First-principles data

At the r²SCAN level, ZnCo3 (R-3m, rhombohedral) shows a calculated energy gap of 0.00 eV.

At the mBEEF level, AlMnGe (Pnma, orthorhombic) shows a calculated energy gap of 0.89 eV. Measurements on AlMnGe (P4/nmm) find a band gap of 0 eV (metallic, no gap).

According to HSE06, Ir2Ba2BGe2 (010) (C2/m, monoclinic) (6.4 Å film) has a calculated energy gap of 0.00 eV.

At the PBEsol level, PdBaSi (P2_13, cubic) shows a calculated energy gap of 0.00 eV.

At the vdW-DF2 level, Pb3Zn2S5 (C2/m) shows a calculated energy gap of 0.66 eV.

At the PBEsol level, ordered Cs0.5Rb0.5NbN2 (F-43m, cubic) shows a calculated energy gap of 1.69 eV.

According to r²SCAN, Al2GaB2As5 (11-20) (R3m, rhombohedral) (5.6 Å film) has a calculated energy gap of 0.00 eV.

At the vdW-DF-cx level, In5CPN3 (Cm, monoclinic) shows a calculated energy gap of 0.00 eV.

According to HSE06, NiFeY2Ge4 (Amm2, orthorhombic) has a calculated energy gap of 0.00 eV.

According to r²SCAN-L, Pt5TiMg4 (P4/mmm, tetragonal) has a calculated energy gap of 0.00 eV.

At the HSE06 level, LiSbSe2 (I41/amd) shows a calculated energy gap of 0.00 eV.

At the r²SCAN+rVV10 level, GaCuOS (001) (P2_1/c, monoclinic) (14.7 Å film) shows a calculated energy gap of 1.10 eV.

According to LDA, Al3La3Si (010) (Imm2, orthorhombic) (6.6 Å film) has a calculated energy gap of 0.00 eV.

At the PBEsol+DMFT level, InPtRhHf (100) (I-4m2, tetragonal) (4.2 Å film) shows a calculated energy gap of 0.00 eV.

At the HSE06 level, CoRh4 (C2/m, monoclinic) shows a calculated energy gap of 0.00 eV.

According to optB88-vdW, In3IrCa3Ge2 (10-10) (P-62m, hexagonal) (19.0 Å film) has a calculated energy gap of 0.00 eV.

At the HSE06 level, CdHg3S4 (P-43m) shows a calculated energy gap of 0.84 eV.

At the HSE06 level, Cs3KAu2P2 (Pm) shows a calculated energy gap of 1.37 eV.

According to HISS, BiIn2Ti5 (I4/mmm, tetragonal) has a calculated energy gap of 0.00 eV.

According to DD-PBE0, ordered KAuSe0.25S1.75 (Imm2, orthorhombic) has a calculated energy gap of 2.15 eV.

According to HSE06, GaPtSr (11-20) (P-6m2, hexagonal) (4.3 Å film) has a calculated energy gap of 0.00 eV.

At the HSE06 level, SmKS2 (R-3m, rhombohedral) (remark: doubtful: the run may have ended in a false, metastable or unconverged electronic or spin state) shows a calculated energy gap of 0.00 eV.

According to LDA (VWN), Al2HfSc4 (R-3m, rhombohedral) has a calculated energy gap of 0.00 eV.

At the HSE06 level, the (100) surface of Ag3Sn (I4/mmm) (4.2 Å film) shows a calculated energy gap of 0.00 eV. As measured, bulk Ag3Sn (Pmmn) has a band gap of 0 eV (a metal, no gap).